Within DFT-PBEsol, intermetallic EuBi$_3$ (space group P4/mmm) (keeping the EuSn$_3$ lattice) is found to have a net magnetic moment of 0.00 μB/atom. Within PET-OMat-S (machine-learned potential), a sheet of TiGePTe$_2$ (+1% equibiaxial in-plane strain) (remark: without LO-TO splitting) is found to have a highest zone-center phonon frequency of 271 cm-1. Within PET-MAD-S 1.6 (machine-learned potential), a sheet of ordered Sn$_{0.5}$Ge$_{0.5}$Te (+4% equibiaxial in-plane strain) (remark: doubtful: it relaxed to a cell whose proportions differ from the given one's by over 8%) is found to have a lowest optical phonon at the zone centre (negative if imaginary) of 53.05 cm⁻¹. A sheet of TaWMo2Se8 was studied in DFT-r2SCAN, where its density of states within about 0.2 eV of the Fermi level equals 0.433 states/eV per atom. Within DFT-PBEsol, half-Heusler IrMnSb (uniaxial strain ε = +1.2% along [001]) is found to have a volume of 18.3 Å³/atom. Within DFT-r2SCAN, ordered Sn$_{0.125}$Si$_{0.875}$C (space group P3m1) is found to have a volume of 11.0 Å³/atom. Bi$_2$Te$_3$ (bismuth telluride) (space group R$\bar{3}$m) (-0.75% biaxial strain parallel to (0001)) was studied in PET-OMat-S+D3(BJ) (machine-learned potential), where its volume equals 33.7 Å³/atom. When unstrained Bi2Te3 (R-3m) is measured, the volume is 33.87 Å³/atom (diffraction). cubic GaP (+2.4% biaxial strain parallel to (001)) was studied in GFN1-xTB (tight binding), where its energy relative to the unstrained cell equals 8.146 meV/atom and its mean in-plane stress, positive in tension equals 2.379 GPa. Al$_3$NP$_2$ (space group C222) was studied in PBE0 (remark: doubtful: the step to a band edge, which was taken from another method's bands, may not hold here), where its theoretical band gap equals 1.49 eV. Within SevenNet-l3i5 (machine-learned potential), ordered Hf$_{0.25}$Zr$_{0.25}$Ti$_{0.5}$N (space group Pmmm) (+2.4% biaxial strain parallel to (100)) is found to have a volume of 11.3 Å³/atom. pyrite-type RuS2 (space group Pa-3) (-4.5% uniaxial strain along [111], other dimensions held) was studied in DFT-PBE, where its energy relative to the unstrained cell equals 31.32 meV/atom and its uniaxial stress, positive in tension equals -15.07 GPa. Zn$_2$SnSe$_2$Te (space group P3m1) (under 1.5 GPa pressure) was studied in DFT-PBE, where its density equals 5.608 g/cm³, its mean distance to the nearest neighbour equals 2.600 Å and its mean distance from the Zn site to its 6 nearest neighbours equals 2.993 Å. byströmite (MgSb$_2$O$_6$) was studied in SCAN, where its theoretical band gap equals 1.94 eV. As measured, MgSb2O6 (P42/mnm) has an optical gap of 4.3 eV (powder, optical). NbMoC$_2$ (niobium molybdenum carbide) (space group P4/mmm) was studied in DFT-PBEsol (remark: without LO-TO splitting), where its highest zone-center phonon frequency equals 598 cm-1. intermetallic Fe$_4$Co (space group Fmmm) (+3% strain along the [100] axis, no transverse cell relaxation) was studied in MEAM (force field), where its energy relative to the unstrained cell equals 7.223 meV/atom and its uniaxial stress, positive in tension equals 6.412 GPa. SnPbGeSi (space group Pmm2) (+1.5% biaxial strain in the (001) plane) was studied in PW91, where its density of states within about 0.4 eV of the Fermi level equals 0.101 states/eV per atom.